BaCdGeS4 in I-4, #82 was studied in HSE, where its calculated band gap Eg equals 3.12 eV. In the lab, BaCdGeS4 (orthorhombic, Fdd2) shows a band gap of 2.58 eV. 2H-S2Sn was studied in r²SCAN+rVV10 with independent particles and HSE06's gap, where absorption reaches 1 per μm (remark: by direct transitions alone, 0.45 eV above the indirect gap), where its optical absorption edge taken at α = 1 μm⁻¹ equals 2.77 eV. CaCr2Se4 in P2/m, #10 was studied in r²SCAN, where its conduction-band density of states effective mass equals 1.01 m₀, its effective electron mass mn* in the direction of lowest mass equals 0.42 m₀, its largest principal value of the conduction-band effective mass tensor equals 1.37 m₀, its interband spacing to the next-higher band at the electron band edge equals 0.68 eV, its m*_DOS,h equals 0.80 m₀ and its hole effective mass in the lightest direction equals 0.63 m₀. Cl2O3SeZn2 in P2_1/c, #14 was studied in HSE, where its calculated Eg (direct) equals 5.69 eV. BH3Li in C2/c, #15 was studied in r²SCAN, where its net magnetization equals 0.00 Bohr magnetons per atom. Within GGA-PBEsol, Ca2MgPt3 in R-3m is found to have a resistivity of a square wire of width 8 nm at 300 K of 21.7 uOhm cm. Within r²SCAN, BiNaO6Ti2 in R-3, #148 is found to have a net magnetization of 0.00 Bohr magnetons per atom. BiO4Ta in P-1, #2 was studied in HSE, where its ε(0) equals 49.5. In the lab, BiO4Ta (phase not stated) shows a static permittivity of 43.5 (ceramic, at microwave frequency). 211 MAX phase AlCZr2 was studied in GGA-PBE, where its crystal density equals 5.28 g cm⁻³, its E_hull (compound itself excluded from the hull) equals 16 meV atom⁻¹, its cohesion energy equals 6.60 eV/atom and its D(EF) equals 0.31 per eV per atom. Experimentally, AlCZr2 (P63/mmc) has a density of 5.3 g/cm³ (theoretical density from lattice parameters). Within derived from perturbation theory for the dielectric response (r²SCAN), hexagonal GeSb2Te4 in R-3m is found to have a refractive index for light polarised along the slowest principal axis of 7.06 and an average transverse effective charge of antimony of 7.67 e. ordered Rb0.5K0.5NaO in Pmma, #51 was studied in r²SCAN, where its crystal density equals 3.29 g cm⁻³, its E_hull (compound itself excluded from the hull) equals 6 meV atom⁻¹ and its cohesion energy equals 2.80 eV/atom. Within r²SCAN, Al3ZnZr2 in R-3m, #166 is found to have an intrinsic resistivity at 300 K of 21.9 uOhm cm. CuLuSi in P-6m2, #187 was studied in r²SCAN, where its intrinsic resistivity at 300 K equals 29.6 uOhm cm. Within r²SCAN+rVV10, ilmenite AgSbO3 in R-3 is found to have an enthalpy of formation of -1.17 eV/atom. Within r²SCAN, AgC2O2 in C2/m, #12 is found to have a clamped-ion permittivity ε∞ computed with the r2SCAN functional of 4.28. La3GaH in Pm-3m was studied in GGA-PBEsol, where its atomic volume equals 23.6 Å³ per atom. BrIZn in I2_12_12_1, #24 was studied in r²SCAN+rVV10, where its E_hull (compound itself excluded from the hull) equals 7 meV atom⁻¹. K3Na2Hg3 in P63/mcm was studied in r²SCAN+rVV10, where its enthalpy of formation equals -0.17 eV/atom. BiS2Tl in R-3m, #166 was studied in r²SCAN, of the electrons alone, where its linear birefringence equals 0.080 and its refractive index (RI) equals 3.605. Within r²SCAN, Ag2PbTh2Tl in P3m1, #156 is found to have an enthalpy of formation of -0.27 eV/atom. Within r²SCAN, H2NaPt in R-3m, #166 is found to have a crystal density of 8.56 g cm⁻³, a cohesion energy of 3.03 eV/atom and a D(EF) of 0.144 per eV per atom. Within r²SCAN, Li3PS4 in Cm, #8 is found to have a max. k_t² of 5.7 %, a maximum longitudinal piezoelectric strain coefficient of 15.2 pC/N, an e33,max of 0.49 C/m2, a largest thin-film transverse piezoelectric coefficient e31,f of 0.60 C/m2, a g33,max of 187.3 mV m/N and a maximum energy harvesting figure of merit e31,f²/ε of 4.8 GPa. Within r²SCAN, of the electrons alone, at long wavelengths, AgO3Ta in R-3c, #167 is found to have a refractive index (RI) of 2.432 and a linear birefringence of 0.007. LiNb2O4H in R-3m was studied in HSE, where its calculated band gap Eg equals 2.18 eV. CuHfKSe4Zn in Ama2, #40 was studied in r²SCAN+rVV10, where its atomic volume equals 27.0 Å³ per atom. Nb2O6Sn in P-3, #147 was studied in r²SCAN, where its atomic volume equals 14.0 Å³ per atom. Experiment gives Nb2O6Sn (C2/c) a volume of 12.87 Å³/atom (diffraction). CuPZn in F-43m, #216 was studied in r²SCAN, of the electrons alone, at long wavelengths, where its refractive index (RI) equals 4.376. CoNi2O6W in R3, #146 was studied in r²SCAN, where its calculated band gap Eg equals 1.03 eV. Within r²SCAN+rVV10, rock-salt BrK in Fm-3m, #225 is found to have a net magnetization of 0.00 Bohr magnetons per atom. Within r²SCAN, Ge3Li2Ni in P6_3/mmc, #194 (wavelength: 155, thickness: 10) is found to have a colour coordinate b* of 3, a C* (CIE L*C*h) of 3, a solar absorptivity of a planar surface of 35 %, a visible light transmission (VLT) at 10 nm film thickness of 19 %, a width of the hyperbolic energy window of 0.00 eV and a variation of reflectance R with polarisation at 155 nm of 19 points. Cu2Li3P2 in R-3m, #166 was studied in GGA-PBEsol, where its intrinsic resistivity at 300 K equals 16.0 uOhm cm. Within a learned potential, on a structure that the potential relaxed and DFT didn't, Co2CuO6Sm in R3, #146 is found to have a volume of the MLFF-optimized structure without DFT optimization of 9.81 Å³ per atom, a ΔEf with both energy and relaxation from an ML potential instead of DFT of -1.637 eV/atom and a machine-learned force field energy above the hull of competing phases (MLFF-optimised geometry, not optimised by DFT) of 175 meV atom⁻¹.